[HSE06@PBE] GeO2 [C2/c]: calculated band gap = 5.23 eV; vs expt.: GeO2 (rutile, P42/mnm): band gap = 4.68 eV (10 K, optical absorption)
[DFT-r2SCAN] Zr2CN [P4/mmm], -2.4% biaxial strain in the (001) plane: calculated band gap = 0.00 eV
[DFT-PBE] YGaAl2N4 [P3m1]: calculated band gap = 1.84 eV
[HSE06@PBE] ordered InTe0.25Se0.625S0.125, two-dimensional crystal, +1.5% uniaxial strain in its plane, at right angles to a shortest lattice vector: calculated band gap = 2.13 eV